First-principles data

Q: What does GGA-PBE give for In [Im-3m]?
A: The V/N is 28 A^3/atom.
Measurements on In (I4/mmm) find a volume of 25.49 Å³/atom (diffraction).

Task: estimate the HSE result for the (100) facet of Si$_3$GeSn$_2$ [No. 44] (H-passivated thin film, t = 6.2 Å).
Answer: calculated smallest direct gap 1.737 eV

Q: What does GGA-PBEsol give for the (001) facet of TiGe$_2$O$_6$ [No. 5] (17.3 Å thick)?
A: The electron affinity is 4.3 eV.

Q: What does GGA-PBE give for a neutral Ge interstitial in SnSiGe2 [Pmn21] (32-atom cell, from the pure elements) (remark: doubtful: it includes the strain energy of another functional's geometry)?
A: The E$_f$ is 3.3 eV.

Task: estimate the r²SCAN result for NbAu3 [Fm-3m].
Answer: density of states N(E) averaged over approximately E$_F$ ± 0.4 eV 0.470 states/eV per atom

Task: estimate the HSE06@PBE result for the (11-20) facet of ordered In$_{0.25}$Al$_{0.75}$N [No. 156] (4.8 Å thick).
Answer: calculated smallest direct gap 2.265 eV

Task: estimate the rev-vdW-DF2 result for neutral antisite selenium on the tungsten sublattice in ordered W$_{0.5}$Mo$_{0.5}$Se$_2$ [No. 187] (cell size N$_{atoms}$ = 24).
Answer: net spin magnetic moment per cell 0.001 Bohr magnetons and max. atomic spin moment m$_s$ 0.000 Bohr magnetons

Q: What does rev-vdW-DF2 give for a sheet of SnPtS2Se2 [P2/m] (2 layers)?
A: The calculated smallest direct gap is 0.950 eV.

Q: What does PET-OMat-S (machine-learned potential) give for silicon-site boron (site 2 of 6) in ordered Si$_{0.5}$Ge$_{0.5}$ [No. 8] (substituted fraction x = 1/18)?
A: The substitutional energy is 0.6 eV.

Q: What does GGA-PBEsol give for silicon-site indium in HgSiN$_2$ [No. 160] (substituted fraction x = 1/7) (remark: doubtful: the average over energy may be far from the value at the Fermi level itself, and can even change the other way)?
A: The density of states N(E) averaged over approximately E$_F$ ± 0.4 eV is 0.201 states/eV per atom.

Task: estimate the GGA-PBE result for Ga2TeS [Pmn21].
Answer: V/N 29 A^3/atom

Q: What does GGA-PBE give for the (111) surface of W [Im-3m] (5.5 Å film)?
A: The density of states N(E) averaged over approximately E$_F$ ± 0.2 eV is 0.807 states/eV per atom.

Task: estimate the GGA-PBE result for NaGeN [P63mc].
Answer: a-axis lattice constant 3.104 Å, lattice parameter c 10.51 Å, calculated density 4.151 g/cm³, average nearest-neighbor distance 2.176 Å and closest atom–atom distance 2.024 Å

Q: What does PBE+D3 give for cubic InN?
A: The calculated bandgap energy is 0.0 eV.
In experiments on InN (F-43m), the band gap is 0.61 eV (zincblende, direct).

Q: What does PET-MAD-S 1.6+D3(BJ) (machine-learned potential) give for Al$_2$B$_3$As$_4$P [No. 8]?
A: The bulk elastic modulus is 102 GPa.

Q: What does DFT-LDA give for Sc$_7$La [No. 187] (remark: doubtful: it includes the strain energy of another functional's geometry)?
A: The mixing energy relative to Sc and La in the P63/mmc structure is 34.56 meV/atom.